When SiBiSe3 (P-31m) is calculated with PET-OMAD-S+D3(BJ) (machine-learned potential), the lowest Γ-point phonon frequency excluding acoustic modes (imaginary reported as negative) is 21.87 1/cm. When tetragonal C6 Pb1 Si5 (P-4m2) is calculated with PET-OMat-S (machine-learned potential), the bulk elastic modulus is 181 GPa. When tetragonal RuRh4Ti5 intermetallic (P4/mmm) is calculated with hybrid DFT (HSE06), the D(E) averaged from about 0.2 eV below to about 0.2 eV above E_F is 0.762 states/eV per atom. We ran SCAN+rVV10 on orthorhombic FeI4 (iron iodide) (Cmmm) and found that its D(E) averaged from about 0.4 eV below to about 0.4 eV above E_F is 0.909 states/eV per atom and its maximum local spin moment is 3.467 μ_B. When monoclinic Bi1 S6 Sb1 Y2 (Pm) is calculated with DFT (r2SCAN), the theoretical E_g^dir is 1.099 eV. We ran r²SCAN+rVV10 on monoclinic ordered Rb0.2K0.8F (C2/m) and found that its CBM effective mass is 0.52 m_0. We ran PET-OMat-S (machine-learned potential) on trigonal Cd2 Mg1 S1 Te2 (P3m1) (remark: without LO-TO splitting) and found that its top zone-centre optical mode is 273 1/cm. When YAu2In (Fm-3m) (on the lattice of ZrAu2In) is calculated with PBEsol+SOC, the theoretical band-gap energy is 0.00 eV. When AlB2-type ZrB2 is calculated with PET-OMAD-S (machine-learned potential), the bulk elastic modulus is 221 GPa. In experiments on it, the bulk modulus is 240.1 GPa (single crystal, 300 K, rectangular parallelepiped resonance). We ran r²SCAN+rVV10 on rhombohedral ordered In0.8Ga0.2As0.6Sb0.4 (R3m) and found that its volume is 29.6 Å3/atom. We ran rev-vdW-DF2 on BaZrS3 (C2/m) and found that its volume is 25.7 Å3/atom. We ran SevenNet-l3i5 (machine-learned potential) on trigonal CaMn2As2 (calcium manganese arsenide) (P-3m1) (+1% biaxial strain in the (0001) plane) (remark: not the ground state; without LO-TO splitting) and found that its top zone-centre optical mode is 236 1/cm. When orthorhombic Ca2MgBiAs (calcium magnesium bismuth arsenide) (Cmc21) is calculated with DFT (r2SCAN), the elastic Debye temperature θ_D is 268.0 K. We ran r²SCAN+rVV10 on Hf3S4Te2 (P-3m1) and found that its volume is 25.0 Å3/atom. When rhombohedral RbK4AuAs2 (rubidium potassium gold arsenide) (R-3m) is calculated with vdW-DF-cx, the CBM effective mass is 0.21 m_0. When tetragonal Ca2ScTaO6 (calcium scandium tantalum oxide) (I4/m) is calculated with DFT-PBEsol (remark: without LO-TO splitting), the top zone-centre optical mode is 845 1/cm. When monoclinic As1 B4 N2 P1 (Pm) (at 4.5 GPa) is calculated with r²SCAN+rVV10, the volume is 8.9 Å3/atom. We ran DFT-PBEsol on tetragonal ordered K0.25Rb0.75AgSe (I4mm) (+1.8% shear strain between [001] and [110]) (remark: without LO-TO splitting) and found that its top zone-centre optical mode is 145 1/cm. When orthorhombic Au1 C1 N1 O1 (Cmcm) is calculated with HSEsol, the theoretical band-gap energy is 2.08 eV. We ran HISS+SOC on Ba4SeTe3 (Pmmm) (at 4.5 GPa) and found that its theoretical band-gap energy is 2.05 eV. When rhombohedral Ag1 Ca1 I1 Se1 (R-3m) (on the lattice of CaAgTeI) is calculated with rVV10, the lowest Γ-point phonon frequency excluding acoustic modes (imaginary reported as negative) is 19.69 1/cm. We ran MACE-MPA-0 (machine-learned potential) on BaBiSbO6 (P312) and found that its lowest Γ-point phonon frequency excluding acoustic modes (imaginary reported as negative) is 78.64 1/cm. We ran r²SCAN+D4 on monoclinic ordered Al0.5In1.5S2Se (Cm) (remark: doubtful: it includes the strain energy of another functional's geometry) and found that its alloy formation enthalpy from the I41md parent compounds In2S2Se and Al2S2Se is -2.618 meV per atom. When MgAu2F8 (C2/m) (-4.5% biaxial strain in the (001) plane) is calculated with r²SCAN+D3(BJ), the longest center-to-vertex distance in the Au coordination polyhedron is 1.932 angstrom and the out-of-plane strain normal to (001) is 2.795 %. When trigonal C3 Ge1 Mo1 Ti1 (P3m1) is calculated with DFT (LDA), the D(E) averaged from about 0.4 eV below to about 0.4 eV above E_F is 0.193 states/eV per atom. When CaZn2O3 (P63mc) is calculated with rigid-ion Morse (force field), the volume is 13.8 Å3/atom. We ran DFT-PBEsol on orthorhombic Ti2IrSi5 (titanium iridium silicide) (C222) (on the lattice of Ti2IrAl5) and found that its theoretical band-gap energy is 0.00 eV. We ran GFN1-xTB (tight binding) on In4NP2As (R3m) (remark: without LO-TO splitting) and found that its top zone-centre optical mode is 403 1/cm. When cubic MgS (magnesium sulfide) (F-43m) is calculated with DFT-PBEsol (remark: without LO-TO splitting), the top zone-centre optical mode is 334 1/cm. When MgS (Fm-3m) is measured, the highest zone-centre phonon is 240 cm⁻¹ (infrared spectroscopy). We ran DFT-PBEsol on tetragonal CaCuSi3 (calcium copper silicide) (I4mm) (on the lattice of CaPtSi3) and found that its phonon-limited basal-plane resistivity at 300 K is 11.48 μΩ cm, its c-axis resistivity due to electron-phonon scattering at 300 K is 49.34 μΩ cm, its total EPC strength λ is 0.402 and its electronic mean free path at T = 300 K is 11.86 nm. We ran r²SCAN+D3(BJ) on monoclinic BiY3Se6 (bismuth yttrium selenide) (Pm) and found that its heat of formation is -1.72 eV per atom. We ran r²SCAN+SOC on monoclinic Ca2 Mg1 Se3 Te3 Y3 (Cm) and found that its D(E) averaged from about 0.4 eV below to about 0.4 eV above E_F is 0.425 states/eV per atom.